Calculated properties

Measurements on unstrained K3 Na1 O8 S2 (P-3m1) find a volume of 14.59 Å³/atom (diffraction). optB88-vdW gives trigonal K3 Na1 O8 S2 (P-3m1) (ε$_{biax}$ = +2.4% in the (10-10) plane) a V/N of 14.9 Å³/atom.
Experimentally, unstrained AlN (P63mc) has a volume of 10.43 Å³/atom (diffraction). PET-OMAD-S (machine-learned potential) predicts that cubic AlN (aluminum nitride) (F-43m) (ε$_{biax}$ = -0.8% in the (110) plane) has a V/N of 10.4 Å³/atom.
rev-vdW-DF2 predicts that tetragonal Cu1 O4 Sn3 (P4mm) (ε$_{biax}$ = +1.5% in the (100) plane) has a V/N of 17.1 Å³/atom.
Measurements on unstrained NiSi (Pnma) find a volume of 12.15 Å³/atom (diffraction). AM05 gives MnP-type nickel monosilicide (Pnma) (-1% uniaxial deformation along [010]) a V/N of 11.7 Å³/atom.
GGA-PBEsol gives monoclinic Ga1 N8 Sc1 Y6 (C2/m) (+1.5% uniaxial deformation along [010]) a V/N of 13.4 Å³/atom.
MACE-MPA-0 (machine-learned potential) predicts that YNi2B2C (I4/mmm) (-2% uniaxial strain along [001]) has a V/N of 10.8 Å³/atom.
r2SCAN+SOC predicts that trigonal Al2 B1 N4 Sc1 (P3m1) has a V/N of 10.3 Å³/atom.
Measurements on unstrained TiO2 (P42/mnm) find a volume of 10.40 Å³/atom (diffraction). GFN1-xTB (tight binding) predicts that titanium dioxide(B) (C2/m) (ε$_{biax}$ = -0.75% in the (100) plane) has a V/N of 10.5 Å³/atom.
MACE-MPA-0 (machine-learned potential) predicts that Al8C3Si3 (Cm) (+2% biaxial strain in the (001) plane) has a V/N of 15.2 Å³/atom.
rigid-ion Morse (force field) gives orthorhombic Ba2 O6 Sn1 Ti1 (Amm2) (+2.4% uniaxial deformation along [001]) (remark: doubtful) a V/N of 13.6 Å³/atom.
r²SCAN predicts that Ga5AlP6 (C222) has a V/N of 20.3 Å³/atom.
As measured, unstrained Ga1 Ge1 Li1 (P63mc) has a volume of 17.07 Å³/atom (diffraction). CHGNet 0.3.0 (machine-learned potential) predicts that hexagonal Ga1 Ge1 Li1 (P6$_{3}$mc) (ε$_{biax}$ = -2% in the (0001) plane) has a V/N of 18.4 Å³/atom.
rigid-ion Morse (force field) gives GeSiO4 (P321) (+1% biaxial strain in the (0001) plane) a V/N of 18.5 Å³/atom.
GGA-PBE predicts that monoclinic C5 Nb2 Ta2 Ti1 (Cm) (ε$_{biax}$ = -1.2% in the (010) plane) has a V/N of 10.9 Å³/atom.
optB88-vdW gives hexagonal Al1 As3 B2 (P-6m2) a V/N of 18.8 Å³/atom.
MACE-MPA-0 (machine-learned potential) gives SnGeSi2O8 (Cmmm) (at 10 GPa) a V/N of 9.2 Å³/atom.
GGA-PBEsol predicts that WRu2Al (Fm-3m) has a V/N of 14.0 Å³/atom.
As measured, Bi1 O3 Sc1 (C2) has a volume of 13.73 Å³/atom (diffraction). GGA-PBEsol predicts that hexagonal Bi1 O3 Sc1 (P6$_{3}$/mmc) has a V/N of 15.0 Å³/atom.
PET-OMAD-S (machine-learned potential) gives Ir3Pt (Cmmm) (+2.4% uniaxial strain along [100]) a V/N of 14.4 Å³/atom.
GGA-PBE predicts that trigonal F6 Na2 V1 (P-31m) has a V/N of 13.3 Å³/atom.
GGA-PBE gives hexagonal Mo1 Ru3 (P6$_{3}$/mmc) a V/N of 14.2 Å³/atom.
PBE+rVV10L gives trigonal Se2 Ta1 Te2 W1 (P3m1) a V/N of 23.9 Å³/atom.
PET-OMAD-S (machine-learned potential) gives tetragonal In1 N4 Sc2 Y1 (I-4m2) a V/N of 12.3 Å³/atom.
PET-OMat-S (machine-learned potential) predicts that monoclinic Ge1 Hf1 N4 Sn2 (Cm) has a V/N of 15.9 Å³/atom.